Computed values

Task: estimate the r2SCAN+rVV10 result for ordered Hf0.2Zr0.8Se2 (P-3m1) (remark: without LO-TO splitting).
Answer: top optical phonon 266 cm-1

Q: What does DFT (PBEsol) give for Ti2WAl (P4/mmm) (remark: without LO-TO splitting)?
A: The top optical phonon is 316 cm-1.

Task: estimate the MACE-MPA-0 (machine-learned potential) result for AgZnAsO4 (I-4) (remark: without LO-TO splitting).
Answer: top optical phonon 782 cm-1

Q: What does r2SCAN meta-GGA give for Al2CO (R-3m) (+1% isotropic strain within the (11-20) plane) (remark: without LO-TO splitting)?
A: The top optical phonon is 768 cm-1.

Q: What does rVV10 give for NbWSe2Te2 (P3m1) (remark: without LO-TO splitting)?
A: The top optical phonon is 273 cm-1.

Q: What does r2SCAN meta-GGA give for La3AlC (Pm-3m) (remark: without LO-TO splitting)?
A: The top optical phonon is 137 cm-1.

Q: What does r2SCAN meta-GGA give for MnCo4Ga3 (R-3m) (-2.4% biaxial strain in the (0001) plane) (remark: without LO-TO splitting)?
A: The top optical phonon is 305 cm-1.

Task: estimate the DFT (PBEsol) result for rock-salt InN (Fm-3m) (-1.6% biaxial strain in the (110) plane) (remark: without LO-TO splitting).
Answer: top optical phonon 330 cm-1
As measured, InN (F-43m) has a highest zone-centre phonon of 457 cm⁻¹ (film, Raman scattering).

Task: estimate the r2SCAN meta-GGA result for NaGeO6I (P312) (-1% isotropic strain within the (0001) plane) (remark: without LO-TO splitting).
Answer: top optical phonon 728 cm-1

Task: estimate the r2SCAN meta-GGA result for RbK2ReO4 (I-4) (under an applied pressure of 5 GPa) (remark: without LO-TO splitting).
Answer: top optical phonon 886 cm-1

Task: estimate the HSE06 hybrid DFT result for Ir2FeNi (I-4m2) (remark: without LO-TO splitting).
Answer: top optical phonon 222 cm-1

Q: What does r2SCAN meta-GGA give for ZnAlBiTe (R3m) (remark: without LO-TO splitting)?
A: The top optical phonon is 303 cm-1.